Simulation summary

PBEsol gives Cs3Cl2Br (Immm) a compression modulus of 14 GPa.

r²SCAN predicts that CdNiO2 (R-3m) has a magnetic moment of 0.00 μB/atom.

LDA gives Te (Pm-3m) (at 1 GPa) a density of electronic states g(E) within roughly 0.2 eV on either side of the Fermi level of 0.534 states/eV per atom and a mean Fermi speed of 16.32 10⁵ m/s.

In the lab, GeSe (Pnma) at ambient pressure shows a volume of 22.91 Å³/atom (diffraction). MACE-MPA-0 (machine-learned potential) predicts that rock-salt GeSe (Fm-3m) (at 2 GPa) has an atomic volume of 22.0 Å³ per atom.

PBE gives ZrTa3Si2 (Pmc21) (-1.5% biaxial strain in the (001) plane) a density of electronic states g(E) within roughly 0.4 eV on either side of the Fermi level of 0.580 states/eV per atom, an E_strain of 8.446 meV per atom and an avg. in-plane stress (+ = tension) of -5.301 GPa.

Measurements on unstrained MgO (Fm-3m) find a volume of 9.33 Å³/atom (298 K, diffraction). PBE+D3(BJ) gives MgO (Fm-3m) (-1.6% uniaxial strain along [111]) an atomic volume of 9.4 Å³ per atom.

HSE06@PBE predicts that the silver tantalum oxide AgTaO3 (R-3c) has a calculated energy band gap of 3.74 eV.

LDA predicts that Fe2PtNi intermetallic (Pmmm) has a density of electronic states g(E) within roughly 0.2 eV on either side of the Fermi level of 0.697 states/eV per atom, a spin polarisation near the Fermi level of -44.87 % and a highest spin magnetic moment among all atomic sites of 2.648 Bohr magnetons.